{"compound": "w-boron nitride", "method": "PBEsol+D3(BJ)", "hole mass (harmonic mean over directions) [m_e]": 0.691}
{"compound": "Te2V2O9", "space_group": "No. 43", "system": "ε_biax = +1% in the (001) plane", "method": "PBE", "volume [Å³/atom]": 14.3, "experiment": "unstrained Te2V2O9 (Fdd2): volume 13.21 Å³/atom (diffraction)"}
{"compound": "BaPbTi2O6", "space_group": "No. 25", "system": "ε_biax = +1.5% in the (100) plane", "method": "PBE", "energy relative to the unstrained cell [meV/atom]": 2.108, "mean in-plane stress, positive in tension [GPa]": 1.552}
{"compound": "CrFeBr6", "system": "2D sheet", "method": "HSE06", "net magnetic moment [μB/atom]": 0.25}
{"compound": "cubic perovskite barium metatitanate", "system": "under uniaxial strain of +2% in the [111] direction, other dimensions fixed", "method": "r2SCAN", "remark": "doubtful", "hole mass (harmonic mean over directions) [m_e]": 1.173}
{"compound": "CoPtSi2", "space_group": "P4mm", "method": "PBEsol", "volume [Å³/atom]": 12.7}
{"compound": "wurtzite InP", "space_group": "P63mc", "system": "+2% biaxial strain in the (0001) plane", "method": "GFN1-xTB (tight binding)", "volume [Å³/atom]": 27.4, "experiment": "unstrained InP (F-43m): volume 25.27 Å³/atom (diffraction)"}
{"compound": "Ta3Nb5P8", "space_group": "No. 156", "method": "PET-OMat-S (machine-learned potential)", "shear modulus (Hill average) [GPa]": 119.5, "Young's modulus (Hill average) [GPa]": 296.4, "elastic constant C11 [GPa]": 274.5, "elastic constant C12 [GPa]": 119.6, "elastic constant C13 [GPa]": 130.6, "elastic constant C33 [GPa]": 438.6}
{"compound": "CoAg3", "space_group": "P-6m2", "method": "EAM (force field)", "volume [Å³/atom]": 15.7}
{"compound": "CuAu-ordered InGaP2", "method": "PBE+D4", "volume [Å³/atom]": 22.8}
{"compound": "ilmenite-type lithium metatantalate", "space_group": "No. 148", "method": "PW91", "remark": "doubtful: it includes the strain energy of another functional's geometry", "formation energy [eV/atom]": -2.72, "experiment": "LiTaO3 (rhombohedral, R3c): formation enthalpy -1416 kJ/mol (powder, 298 K, oxide melt solution calorimetry with thermochemical cycle)"}
{"compound": "barium dioxide (BaO2)", "space_group": "No. 139", "system": "at the lattice parameters of SrO2", "method": "MACE-MPA-0 (machine-learned potential)", "remark": "without LO-TO splitting", "highest zone-center phonon frequency [cm-1]": 914, "experiment": "unstrained BaO2 (I4/mmm): highest zone-centre phonon 843 cm⁻¹ (powder, Raman)"}
{"compound": "TaMo3S5Se3", "space_group": "No. 156", "system": "ε_biax = +3% in the (0001) plane", "method": "r2SCAN+D3(BJ)", "energy relative to the unstrained cell [meV/atom]": 26.00, "mean in-plane stress, positive in tension [GPa]": 7.069}
{"compound": "ScGaAl2N4", "space_group": "Cm", "method": "AM05", "calculated band gap [eV]": 3.10}
{"compound": "In6AlN7", "space_group": "C2/m", "method": "PBE", "density [g/cm³]": 7.763, "mean distance to the nearest neighbour [Å]": 2.230, "lattice constant a [Å]": 10.34, "lattice constant b [Å]": 4.642, "lattice constant c [Å]": 7.325, "β of the conventional cell [°]": 98.16}
{"compound": "MgZnSe2", "space_group": "No. 156", "method": "LDA", "volume [Å³/atom]": 23.5}
{"compound": "Zn4SeTe3", "space_group": "No. 115", "method": "PBEsol", "remark": "doubtful", "mean electronic relative permittivity": 8.930, "long-wavelength refractive index (mean over directions)": 2.988}
{"compound": "reidite (zirconium(IV) silicate)", "method": "PBEsol", "lowest optical phonon at the zone centre (negative if imaginary) [cm⁻¹]": 198.5, "mean electronic relative permittivity": 4.591, "long-wavelength refractive index (mean over directions)": 2.143, "birefringence (extraordinary less ordinary index)": -0.013, "experiment": "ZrSiO4 (phase not stated): electronic permittivity 3.8 (refractive index squared); ZrSiO4 (zircon, I41/amd): refractive index 1.96, size of the birefringence 0.055 (single crystal, visible)"}
{"compound": "WMo2Si6", "space_group": "No. 21", "system": "ε_biax = -1% in the (010) plane", "method": "PET-OMat-S (machine-learned potential)", "energy relative to the unstrained cell [meV/atom]": 4.011, "mean in-plane stress, positive in tension [GPa]": -4.756}
{"compound": "HfGe2SiO8", "space_group": "No. 71", "method": "PBE", "mean electron effective mass [m_e]": 0.28}
{"compound": "Na9Ga4", "space_group": "No. 63", "method": "PBEsol", "formation energy [eV/atom]": 0.01}
{"compound": "defect chalcopyrite HgAl2Se4", "space_group": "No. 82", "system": "ε_biax = -1.5% in the (110) plane", "method": "HSE06@PBE", "calculated smallest direct gap [eV]": 2.337}
{"compound": "columbium (Nb)", "system": "at 4 GPa", "method": "r2SCAN", "volume [Å³/atom]": 17.6, "experiment": "Nb (Im-3m) at ambient pressure: volume 18.07 Å³/atom (diffraction)"}
{"compound": "Zr3Si3N8", "space_group": "No. 166", "method": "PET-OMat-S (machine-learned potential)", "elastic constant C44 [GPa]": 105.1, "Poisson's ratio (Hill average)": 0.284, "longitudinal speed of sound in a polycrystal [km/s]": 8.604, "transverse speed of sound in a polycrystal [km/s]": 4.724, "elastic Debye temperature [K]": 700.8}